DFT results

Task: estimate the MACE-MPA-0 (machine-learned potential) result for indium at the tin position (In_Sn) in a sheet of SnAsSe₃ (substituted fraction x = 1/6).
Answer: substitution energy -1.10 eV

Q: What does DFT (PBEsol) give for a neutral Li interstitial in BaO2 [Immm] (under -1.6% of biaxial strain in the (100) plane, 24-atom cell)?
A: The largest shift of a host atom is 0.217 Å.

Task: estimate the DFT-LDA result for the (110) surface of Pb2SSe [P4mm] (15.3 Å film).
Answer: electron affinity 3.92 eV

In the lab, bulk SiO2 (P42/mnm) shows an optical gap of 8.75 eV (single crystal, 290 K, optical absorption threshold).
Task: estimate the HSE06@PBE result for the (110) surface of orthorhombic tridymite (SiO2) [C2221] (13.2 Å film).
Answer: calculated smallest direct gap 3.478 eV

Experimentally, ScPO4 (I41/amd) has a volume of 10.43 Å³/atom (diffraction).
Q: What does DFT (PBE) give for zircon-type ScPO4 [I41/amd]?
A: The volume is 10.8 Å³ per atom.

Q: What does DFT (PBE) give for the (010) ZrNb₂ surface [Fmmm] (thickness t = 14.8 Å)?
A: The density of states at the Fermi level is 1.599 states/eV per atom.

Task: estimate the DFT (r2SCAN) result for a sheet of CdGeCl6.
Answer: electron affinity 4.91 eV

Q: What does DFT (PBEsol) give for the (001) RuRh surface [C2/m] (thickness t = 18.5 Å) (remark: doubtful: it includes the strain energy of another functional's geometry)?
A: The surface energy is 3.01 J/m².

Task: estimate the DFT-LDA result for the (010) FeAs₂ surface [Pnnm] (thickness t = 11.7 Å) (remark: doubtful).
Answer: mean distance to the nearest neighbour 2.286 Å, distance between the film's outermost nuclei 10.57 Å and shortest distance between two atoms 2.209 Å

Task: estimate the HSEsol result for the (001) MgHfTiO₅ surface [C2/m] (thickness t = 10.1 Å).
Answer: calculated band gap 3.33 eV

Q: What does DFT (PBEsol) give for the (001) rock salt MgSe surface (thickness t = 5.4 Å)?
A: The ionization energy is 5.61 eV.

Q: What does r2SCAN+SOC give for a two-dimensional (2D) nanosheet of MoReS₄ [Pm] (1-layer) (remark: doubtful: it includes the strain energy of another functional's geometry)?
A: The formation energy is -0.66 eV per atom.